We ran r²SCAN+U on Li5V3O8 (P2/m) and found that its enthalpy of formation is -2.46 eV/atom.

We ran r2SCAN on Pt2HfAl (P63/mmc) and found that its mass density is 14.61 g/cm^3, its signed distance to the hull of all other phases (positive above) is -67 meV per atom, its atomisation energy per atom is 6.56 eV/atom and its DOS(E_F) is 0.42 per eV per atom.

When Ba2AgO3 (Immm) is calculated with r2SCAN, the enthalpy of formation is -2.04 eV/atom.

When Ba4CoO5 (P4/nmm) (double counting: following, kelvin: 600) is calculated with PBEsol+DMFT at 600 K, the magnetic-ion PDOS normalized to the total DOS at the poorer DMFT gap edge (0 when the gap is absent or determined by a wide band) is 0.0 %.

When Tl2HgSiTe4 (I-42m) is calculated with r²SCAN+rVV10, the shear modulus G is 12.8 GPa and the elastic modulus is 33.3 GPa.

When Na2InSb (Fm-3m) is calculated with r2SCAN, the magnetic moment is 0.00 μB per atom.

We ran PBE on Ni3ZnAl2 (P-3m1) and found that its cell volume per atom is 12.1 Å^3/atom.

We ran r2SCAN on CuNiCl4 (I-4) and found that its enthalpy of formation is -0.74 eV/atom.

We ran r²SCAN+rVV10 on Cs2SbF5 (Cmcm) and found that its magnetic moment is 0.00 μB per atom.

When Ti2Rh (I4/mmm) is calculated with PBE, the enthalpy of formation is -0.62 eV/atom.

When BaMn(TeO3)2 (R-3) is calculated with r²SCAN+U, the highest magnetic moment on any atom is 4.34 Bohr magnetons, the magnetisation μ_0M is 0.00 T and the energy by which FM order is favored over the best competing order is -1 meV per magnetic atom.

When BiCoO3 (P21/c) is calculated with r²SCAN+U, the highest magnetic moment on any atom is 2.56 Bohr magnetons, the magnetisation μ_0M is 0.27 T, the absolute value of the spin polarization at E_F is 15 % and the energy by which FM order is favored over the best competing order is 9 meV per magnetic atom. Experimentally, BiCoO3 (tetragonal, P4mm) has an ordered moment of 3.24 μB (for Co).

We ran r²SCAN, harmonic on Li3ZnAlS4 (P21) and found that its min. optical phonon freq. at Γ (DFT-r2SCAN, neg. if imag.) is 67 cm^-1, its r2SCAN maximum zone-center phonon frequency without the nonanalytic correction is 478 cm^-1, its lowest cell-doubling phonon frequency (r2SCAN, negative if imaginary) is 46 cm^-1, its largest-magnitude imaginary frequency in the r2SCAN phonon spectrum (shown as negative, 0 if none) is 0 cm^-1, its max. phonon freq. (r2SCAN) is 507 cm^-1 and its avg. phonon freq. (DFT, r2SCAN) is 258 cm^-1.

We ran r²SCAN+rVV10 on Li4TlI5 (I4/m) and found that its theoretical bandgap energy is 3.17 eV.

When RbAuO (Cmcm) is calculated with PBE, the magnetic moment is 0.00 μB per atom.

When SrMgSnS4 (I-4) is calculated with PBE, the magnetic moment is 0.00 μB per atom.

We ran r2SCAN on HgAu2Se2 (Cmce) and found that its magnetic moment is 0.00 μB per atom.

When CaMgSn2P4 (I-4) is calculated with r²SCANh, the enthalpy of formation is -0.48 eV/atom.

When tetragonal NiZn is calculated with r2SCAN, the mass density is 8.91 g/cm^3, the atomisation energy per atom is 3.32 eV/atom and the DOS(E_F) is 0.272 per eV per atom.

We ran PBEsol+U+V (U and V by linear response) on KPdCrF6 (F-43m) (element: Pd) and found that its PBEsol+U+V max. site moment is 2.46 Bohr magnetons.

We ran HSE06 on FrAgAt2 (I4/mcm) and found that its theoretical bandgap energy is 2.59 eV.

We ran r2SCAN on NaLuO2 (I41/amd) and found that its cell volume per atom is 12.8 Å^3/atom.

When Zr2Co3Sn2 (P-4m2) is calculated with r2SCAN, the mass density is 8.32 g/cm^3, the signed distance to the hull of all other phases (positive above) is 23 meV per atom, the atomisation energy per atom is 4.98 eV/atom and the DOS(E_F) is 0.47 per eV per atom.

When WB3P5 (P63mc) (compare: mixture) is calculated with PBEsol against the same mixture, the ΔE vs. competing-phase mixture (PBEsol) is 40 meV per atom.

We ran r²SCAN+rVV10 on ScCrO3 (Pnma) and found that its highest magnetic moment on any atom is 2.31 Bohr magnetons, its magnetisation μ_0M is 0.00 T and its energy by which FM order is favored over the best competing order is -23 meV per magnetic atom. In the lab, ScCrO3 (Pnma) shows an ordered moment of 2.7 μB (for Cr, 1.5 K, neutron powder diffraction).

When CoTiAs2O6 (P-31c) is calculated with r²SCAN+U, the magnetic moment is 0.00 μB per atom.

We ran DD-r²SCANH with spin-orbit coupling on CsGaCl4 (I-4) and found that its lowest direct band-to-band transition energy minus band gap in DD-r2SCANH is 0.00 eV.

We ran r2SCAN on SmHg2 (P6/mmm) (remark: 4f moments left out; the magnetic order is undecided) and found that its highest magnetic moment on any atom is 0.12 Bohr magnetons, its magnetisation μ_0M is 0.03 T, its absolute value of the spin polarization at E_F is 24 % and its energy by which FM order is favored over the best competing order is 3.7 meV per magnetic atom.

We ran r2SCAN on La2O2(CN2) (P-3m1) and found that its bulk modulus B_0 is 105 GPa.

When Zr2Ni3Si4 (Cmce) is calculated with PBE, the magnetic moment is 0.00 μB per atom.

When VMnNi6 (Cmmm) is calculated with r²SCAN+rVV10, the enthalpy of formation is -0.16 eV/atom.

When LiGaSi2O6 (Aea2) (temperature: 1200) is calculated with PET-MAD, the mean α_L (300–1200 K) from uMLIP molecular dynamics is 7.8 10⁻⁶/K.